Computed values

delafossite AgInO₂ (R-3m), under +3.6% shear between [11-20] and [0001]; r²SCAN50; calculated smallest direct gap 5.734 eV; vs measured: unstrained AgInO2 (3-layer polytype, R-3m): smallest direct gap 3.0 eV (powder, diffuse reflectance)
Mo₂AuSe₄ (Fd-3m), cell parameters taken from Cr₂AuSe₄; PBEsol; net magnetic moment 0.3 μB/atom